Calculations on KRbAu$_{2}$ in #225 (-2.4% equibiaxial strain in (001)) with r²SCAN yield an E$_{strained}$ − E$_{unstrained}$ of 3.404 meV per atom and a mean in-plane stress σ$_{∥}$ (positive = tensile) of -0.689 GPa. Calculations on fcc copper with DFT-LDA yield a density of states within about 0.2 eV of the Fermi energy of 0.279 states/eV per atom, a ⟨v$_{F}$⟩ of 11.48 10⁵ m/s, a G$_{VRH}$ of 71.48 GPa, an isotropic Young's modulus in the Voigt–Reuss–Hill (VRH) scheme of 191.7 GPa, an elastic modulus C$_{11}$ of 247.7 GPa and an elastic modulus C$_{12}$ of 177.8 GPa. Experimentally, it has a shear modulus of 48.3 GPa (293 K, 99.9% purity), a Young's modulus of 120 GPa (293 K, soft), a C11 of 168.4 GPa (fcc) and a C12 of 121 GPa (fcc, single crystal). Calculations on Y$_{2}$InAlN$_{4}$ in #156 with DFT-LDA yield a m$_{e}$* of 0.18 m_0. Calculations on Zn$_{2}$SSe in #160 (uniaxial strain ε = -1.2% along [0001]) with GGA-PBEsol yield a static ε$_{r}$ of 9.6. With GGA-PBE, we obtain for Ta2NbMoCo8 in P3m1 (+1.6% uniaxial strain along [0001]) a unit cell dimension a of 4.739 Å, a cell parameter along the c axis of 7.839 Å, a mass density of 11.13 g/cm^3, an average nearest-neighbor distance of 2.486 Å, a shortest Ta–neighbor distance in the first coordination shell of 2.749 Å and a maximum first-shell Ta–neighbour separation r$_{max}$ of 2.967 Å. With PBE+U, we obtain for InSbNi$_{2}$O$_{6}$ in #146 (-2% equibiaxial strain in (0001)) a largest atomic spin magnetic moment of 1.677 Bohr magnetons. As measured, unstrained InSbNi2O6 (trigonal corundum-related Ni3TeO6 type, R3) has an ordered moment of 1.89 μB (for Ni, 1.7 K, neutron powder diffraction). With DFT-LDA, we obtain for TiIr$_{2}$PtSi$_{4}$ in #6 a density of states within about 0.2 eV of the Fermi energy of 0.471 states/eV per atom. Calculations on Ti$_{2}$WMoTe$_{8}$ in #187 with optB88-vdW yield a density of states within about 0.4 eV of the Fermi energy of 0.408 states/eV per atom. Calculations on Ba3Mn2O8 in R-3m (+0.5% uniaxial strain along [0001]) with GGA-PBEsol yield a volume per atom of 15.1 Å3/atom. In experiments on unstrained Ba3Mn2O8 (R-3m), the volume is 15.53 Å³/atom (295 K, diffraction). With GGA-PBE, we obtain for Ca$_{7}$Fe$_{4}$Ge$_{13}$ in #83 a heat of formation of -0.41 eV/atom. Calculations on In$_{5}$GaP$_{6}$ in #8 (lattice parameters set to In$_{5}$GaAs$_{6}$ values) with GGA-PBE yield an average nearest-neighbor distance of 2.595 Å and an average distance from the P site to its 4 nearest neighbors of 2.648 Å. With GGA-PBEsol, we obtain for Hg$_{2}$In in #139 a density of states within about 0.2 eV of the Fermi energy of 0.348 states/eV per atom and a ⟨v$_{F}$⟩ of 13.00 10⁵ m/s. Calculations on cubic PZO with WC (remark: doubtful: it includes the strain energy of another functional's geometry) yield a heat of formation of -2.47 eV/atom. With PBE+D3(BJ), we obtain for Si2GeO6 in C222 (+2% biaxial strain in the (010) plane) a computed smallest direct gap of 4.390 eV. Calculations on InAl2As3 in Cm with MACE-MPA-0 (machine-learned potential) yield a lowest zone-center optical phonon frequency (negative if imaginary) of 47.43 cm^-1. With GGA-PBE, we obtain for Cu$_{2}$ScAlO$_{4}$ in #164 a volume per atom of 11.7 Å3/atom. With GGA-PBEsol, we obtain for HfMo$_{2}$N$_{3}$ in #12 (C2/m chemical order, 50% hetero-pairs) a density of states within about 0.4 eV of the Fermi energy of 0.298 states/eV per atom and a total energy with respect to the C2/m configuration with 33% unlike-atom pairs of -29.94 meV per atom. With GGA-PBE, we obtain for rutile cobalt fluoride (-1.5% equibiaxial strain in (001)) a computed band gap of 0.46 eV. With r²SCAN, we obtain for NbNiCu$_{2}$ in #216 a heat of formation of 0.02 eV/atom. With MACE-MPA-0+D3(BJ) (machine-learned potential), we obtain for SrAl$_{2}$HfO$_{6}$ in #121 a lowest zone-center optical phonon frequency (negative if imaginary) of -221.4 cm^-1. With PBE+D4, we obtain for Cu$_{2}$NCl in #5 a heat of formation of 0.24 eV/atom. Calculations on In$_{4}$NPAs$_{2}$ in #8 (+2% equibiaxial strain in (001)) with PET-MAD-S 1.6 (machine-learned potential) yield an E$_{strained}$ − E$_{unstrained}$ of 6.177 meV per atom and a mean in-plane stress σ$_{∥}$ (positive = tensile) of 2.029 GPa. With HSE06@PBE, we obtain for NaSbSeTe in R3m a computed smallest direct gap of 1.719 eV. With GGA-PBE, we obtain for In$_{4}$NAsSb$_{2}$ in #160 (remark: doubtful: it includes the strain energy of another functional's geometry) a heat of formation of 0.18 eV/atom. Calculations on Bi2Sb2SeTe5 in Cm (+4.5% uniaxial strain along [010]) with PBE+D3(BJ) yield a maximum first-shell Te–neighbour separation r$_{max}$ of 3.267 Å and a mean lateral strain ε$_{lat}$ of -1.541 %. Calculations on Ag$_{2}$PdP$_{2}$O$_{7}$ in #15 (-1% equibiaxial strain in (010)) with DFT-LDA yield a mean in-plane stress σ$_{∥}$ (positive = tensile) of -0.286 GPa. With Vashishta (force field), we obtain for beta-quartz silica (uniaxial strain ε = -1.2% along [1$\bar{1}$00]) an E$_{strained}$ − E$_{unstrained}$ of 0.400 meV per atom and a uniaxial stress (tension positive) of -0.813 GPa. With PBE0, we obtain for InGaS$_{3}$ in #161 (+1.5% equibiaxial strain in (0001)) a computed band gap of 1.81 eV. When unstrained InGaS3 (P61) is measured, the band gap is 2.73 eV (imaging spectroscopic ellipsometry). With MACE-MPA-0 (machine-learned potential), we obtain for Hf$_{2}$CoNi$_{3}$Si$_{4}$ in #21 (remark: without LO-TO splitting) an ω$_{max}$(Γ) of 479 cm^-1. Calculations on BiSb$_{3}$Se$_{4}$Te$_{2}$ in #6 (-3% equibiaxial strain in (001)) with PBE+D3(BJ) yield a unit cell dimension a of 6.951 Å, a unit cell dimension b of 4.004 Å, a cell parameter along the c axis of 10.17 Å, a mass density of 6.896 g/cm^3, an average nearest-neighbor distance of 2.823 Å and a shortest Se–neighbor distance in the first coordination shell of 2.710 Å. Calculations on BaAl$_{2}$HfO$_{6}$ in #123 with GGA-PBEsol yield a computed band gap of 2.05 eV. Calculations on ZrSnO$_{4}$ in #5 (+1.5% equibiaxial strain in (001)) with DFT-LDA (remark: doubtful) yield a hole eff. mass (directional harmonic avg.) of 7.252 m_0.